According to N12, Si6CSn5 (C2) (remark: doubtful: it includes the strain energy of another functional's geometry) has a formation energy from the elements of 0.3 eV atom⁻¹.

According to HSE06, BaSrZn2SiSn (P3m1) has a theoretical E_g of 0.0 eV.

According to r2SCAN+D3(BJ), CaMgAsCl (R-3m) has a theoretical lowest direct bandgap of 3.023 eV.

According to r2SCAN, ordered InGa0.5Al0.5O3 (P-6m2) (+0.8% (0001) biaxial strain) has a wavenumber of the lowest-lying optical phonon at the Brillouin zone centre (negative if imaginary) of 91.82 cm⁻¹, an average lattice thermal conductivity at 300 K of 20.75 W m⁻¹ K⁻¹, a κ_L (⊥ c, 300 K) of 21.79 W m⁻¹ K⁻¹, a κ_L along the c axis at 300 K of 18.69 W m⁻¹ K⁻¹ and an isotropic average of the lattice thermal conductivity tensor at 300 K in the absence of isotopic disorder of 20.82 W m⁻¹ K⁻¹.

According to r2SCAN, TaMnPt2 (Fmmm) has a V/N of 15 Å³ per atom.

According to WC, CdTe has a V/N of 34 Å³ per atom. Experiment gives it a volume of 34.01 Å³/atom (diffraction).

At the r2SCAN level, Rb3K3TeS2Se3 (R3) (-1.5% uniaxial deformation along [1-100]) shows a wavenumber of the lowest-lying optical phonon at the Brillouin zone centre (negative if imaginary) of 43.86 cm⁻¹.

At the r2SCAN level, Na2TaBiO6 (R3) (at p = 4 GPa) (remark: without LO-TO splitting) shows a maximum zone-center phonon frequency (no LO-TO splitting) of 852 cm⁻¹.